Calculated properties

Mg$_{6}$NiPtPd$_{4}$ in I4/mmm by MACE-MPA-0 (machine-learned potential) (remark: doubtful: it relaxed to a cell whose proportions differ from the given one's by over 8%; without LO-TO splitting) -> highest-frequency Γ mode without LO–TO splitting 284 1/cm
LaAl in Pm$\bar{3}$m, fixed YAl cell by LDA (remark: without LO-TO splitting) -> highest-frequency Γ mode without LO–TO splitting 258 1/cm
SnGe6C in R3m by PBEsol (remark: without LO-TO splitting) -> highest-frequency Γ mode without LO–TO splitting 597 1/cm
Al4NPAs2 in P-4m2 by PBEsol (remark: without LO-TO splitting) -> highest-frequency Γ mode without LO–TO splitting 502 1/cm
HfMoNi$_{6}$ in P$\bar{6}$m2 by HSE06 (remark: without LO-TO splitting) -> highest-frequency Γ mode without LO–TO splitting 273 1/cm
SrLi2SiTe4 in I222 by PET-OMat-S (machine-learned potential) (remark: without LO-TO splitting) -> highest-frequency Γ mode without LO–TO splitting 346 1/cm
ilmenite-type NiTiO$_{3}$ by SevenNet-l3i5 (machine-learned potential) (remark: not the ground state; without LO-TO splitting) -> highest-frequency Γ mode without LO–TO splitting 660 1/cm; vs experiment: highest zone-centre phonon 705 cm⁻¹ (powder, Raman spectroscopy)
3R-MoS$_{2}$ by r²SCAN+D3(BJ) (remark: without LO-TO splitting) -> highest-frequency Γ mode without LO–TO splitting 471 1/cm; vs experiment: MoS2 (P63/mmc): highest zone-centre phonon 470 cm⁻¹ (300 K, infrared reflectivity)
CsRb2NbSe3Te in Cm, +3% uniaxial strain along [010], other dimensions held by PET-OMat-S (machine-learned potential) (remark: without LO-TO splitting) -> highest-frequency Γ mode without LO–TO splitting 308 1/cm
HfTi$_{3}$Mo$_{2}$Pt$_{2}$ in I4mm by r2SCAN (remark: without LO-TO splitting) -> highest-frequency Γ mode without LO–TO splitting 298 1/cm
In$_{2}$SnTeO$_{8}$ in Cmmm, P = 4 GPa by HSE06 (remark: without LO-TO splitting) -> highest-frequency Γ mode without LO–TO splitting 801 1/cm
In$_{2}$Al$_{5}$Sb$_{4}$As$_{3}$ in R3m by MACE-MPA-0 (machine-learned potential) (remark: without LO-TO splitting) -> highest-frequency Γ mode without LO–TO splitting 328 1/cm
ZrPb$_{2}$S$_{5}$Se in P3m1 by LDA (remark: without LO-TO splitting) -> highest-frequency Γ mode without LO–TO splitting 305 1/cm
CdZn$_{3}$Se$_{2}$Te$_{2}$ in Cm, biaxially strained by +3.6% in the (001) plane by PET-MAD-S 1.6+D3(BJ) (machine-learned potential) (remark: without LO-TO splitting) -> highest-frequency Γ mode without LO–TO splitting 200 1/cm
MgCdMn$_{4}$Te$_{6}$ in P3m1, fixed MgCdZn$_{4}$Te$_{6}$ cell by SevenNet-0 (machine-learned potential) (remark: without LO-TO splitting) -> highest-frequency Γ mode without LO–TO splitting 261 1/cm
ordered Zn$_{0.25}$Hg$_{0.75}$Se in Amm2 by Stillinger-Weber (force field) (remark: without LO-TO splitting) -> highest-frequency Γ mode without LO–TO splitting 299 1/cm
ordered Sn$_{0.25}$Ge$_{0.125}$Si$_{0.625}$ in P$\bar{4}$2m by PBEsol (remark: without LO-TO splitting) -> highest-frequency Γ mode without LO–TO splitting 434 1/cm
tellurobismuthite (Bi$_{2}$Te$_{3}$), P = 1.5 GPa by rVV10 (remark: without LO-TO splitting) -> highest-frequency Γ mode without LO–TO splitting 137 1/cm; vs experiment: Bi2Te3 (R-3m) at ambient pressure: highest zone-centre phonon 137.6 cm⁻¹ (4 K, Raman scattering)
Pd$_{2}$AgAl in P4/mmm by PET-OMat-S (machine-learned potential) (remark: without LO-TO splitting) -> highest-frequency Γ mode without LO–TO splitting 307 1/cm
ordered Ge$_{0.25}$Sn$_{0.625}$Si$_{0.125}$ in Cmm2 by r2SCAN (remark: without LO-TO splitting) -> highest-frequency Γ mode without LO–TO splitting 343 1/cm
CaMgGe$_{2}$Al in I$\bar{4}$m2 by MACE-MPA-0 (machine-learned potential) (remark: without LO-TO splitting) -> highest-frequency Γ mode without LO–TO splitting 277 1/cm
MgIn$_{2}$GeN$_{4}$ in I$\bar{4}$2m by PBEsol (remark: without LO-TO splitting) -> highest-frequency Γ mode without LO–TO splitting 677 1/cm
Cd$_{4}$HgS$_{4}$Te in Imm2, biaxially strained by -1% in the (001) plane by PET-OMat-S (machine-learned potential) (remark: without LO-TO splitting) -> highest-frequency Γ mode without LO–TO splitting 264 1/cm
WAl in P4/mmm, fixed TiAl cell by AM05 (remark: without LO-TO splitting) -> highest-frequency Γ mode without LO–TO splitting 334 1/cm